First-principles data

| Crystal | Space group | Case | Method | Remark | Maximum zone-center phonon frequency (no LO-TO splitting) [1/cm] | lab value |
|---|---|---|---|---|---|---|
| ZnV2O6 | C2 | - | DFT (PBEsol) | without LO-TO splitting | 985 | ZnV2O6 (C2/m): highest zone-centre phonon = 914 cm⁻¹ (powder, Raman) |
| MgHg3S2Te2 | Pm, No. 6 | -0.8% (001) biaxial strain | SevenNet-l3i5 (machine-learned potential) | without LO-TO splitting | 306 | - |
| Mo2O3 | R-3c | +1.5% uniaxial strain along [11-20], other dimensions held | DFT (PBEsol) | without LO-TO splitting | 707 | - |
| BaBeSnO4 | Cm, No. 8 | - | DFT (r2SCAN) | without LO-TO splitting | 814 | - |
| AgSnGaF6 | P3, No. 143 | -1.5% (0001) biaxial strain | DFT (PBEsol) | without LO-TO splitting | 507 | - |
| BaSrHf3S8 | Cm, No. 8 | - | hybrid DFT (HSE06) | without LO-TO splitting | 357 | - |
| SrV2PdO8 | P-3, No. 147 | - | DFT (r2SCAN) | without LO-TO splitting | 957 | - |
| Ti3CoRh2 | P4/mmm, No. 123 | - | PET-OMat-S (machine-learned potential) | without LO-TO splitting | 270 | - |
| Zr3Ga | P6_3/mmc, No. 194 | - | DFT (r2SCAN) | without LO-TO splitting | 230 | - |
| Ta4NiCo | I422, No. 97 | +1.5% uniaxial deformation along [001], cell otherwise fixed | hybrid DFT (HSE06) | without LO-TO splitting | 321 | - |
| Gd2Si2O7 | C2/m, No. 12 | - | PET-OMat-S (machine-learned potential) | without LO-TO splitting | 1037 | - |
| Cs2HgGeSe4 | I-42m, No. 121 | - | DFT (r2SCAN) | without LO-TO splitting | 266 | - |
| LaCuGa2Al4 | P4/mmm, No. 123 | - | PET-MAD-S 1.6 (machine-learned potential) | without LO-TO splitting | 345 | - |
| Mo2GaC | P-6m2, No. 187 | - | PET-OMAD-S (machine-learned potential) | without LO-TO splitting | 662 | - |
| LaInO3 | Imma, No. 74 | - | DFT (PBEsol) | without LO-TO splitting | 625 | - |
| SrTe | P63/mmc | at 3 GPa | DFT (PBEsol) | without LO-TO splitting | 177 | - |